formula; symmetry; method; mean atomic volume [A^3/atom]; expt.
orthorhombic silicon(IV) sulfide; -; MACE-MPA-0+D3(BJ) (machine-learned potential); 24.2; volume 24.65 Å³/atom (diffraction)
zinc-blende GaSb; F-43m; GGA-PBE; 30.0; -
PbP; P-3m1; GGA-PBE; 30.3; -
1T-nickel ditelluride; P-3m1, no. 164; MACE-MPA-0 (machine-learned potential); 23.4; volume 22.94 Å³/atom (diffraction)